First-principles data

We ran GGA-PBEsol on BaSrTi2O6 (BST50) in #38 (uniaxial strain ∥ [100]: -0.5%) and found that its lattice constant a is 7.805 Å, its lattice constant b is 5.597 Å, its lattice constant c is 5.613 Å, its density is 5.644 g/cm³, its mean distance to the nearest neighbour is 2.059 Å and its shortest distance from Ba to its first shell of neighbours is 2.744 Å.
We ran MACE-MPA-0 (machine-learned potential) on ScZr3Si4 in #44 ((001) plane strained biaxially by +1%) and found that its energy relative to the unstrained cell is 3.577 meV/atom and its mean in-plane stress, positive in tension is 3.159 GPa.
When Pt2Bi3P in #4 is calculated with PET-OMAD-S (machine-learned potential), the volume is 23 Å³ per atom.
We ran LAK on Ga4SbAs2P in P-42m and found that its theoretical smallest direct gap is 0.694 eV.
When TiS (titanium(II) sulfide) in #194 is calculated with r²SCAN, the volume is 15 Å³ per atom. In the lab, TiS (P63/mmc) shows a volume of 15.18 Å³/atom (diffraction).
When ordered ReS1.5Se0.5 in #156 is calculated with LDA, the density of states within about 0.2 eV of the Fermi level is 0.752 states/eV per atom.
When Al3GaN2As2 in #42 is calculated with PET-OMAD-S (machine-learned potential), the lowest optical phonon at the zone centre (negative if imaginary) is 117.8 cm⁻¹.
When SbNbC2 in #160 is calculated with LDA, the volume is 18 Å³ per atom.
When PdNi in #164 ((0001) plane strained biaxially by -2%) is calculated with GGA-PBE, the density of states within about 0.2 eV of the Fermi level is 1.865 states/eV per atom, the mean Fermi velocity is 2.276 10⁵ m/s, the spin polarisation near the Fermi level is -71.91 % and the largest spin moment on one atom is 0.809 μB.
We ran GGA-PBEsol on a free-standing 2D crystal of ZnH2O2 (remark: without LO-TO splitting) and found that its highest zone-center phonon frequency is 3782 cm⁻¹.
We ran GGA-PBEsol on TiO2 (titania) in #62 and found that its volume is 17 Å³ per atom. When TiO2 (P42/mnm) is measured, the volume is 10.41 Å³/atom (diffraction).
We ran rev-vdW-DF2 on ZrMoSiGe in Pmmm (at 12 GPa) and found that its density of states within about 0.2 eV of the Fermi level is 0.534 states/eV per atom and its mean Fermi velocity is 5.620 10⁵ m/s.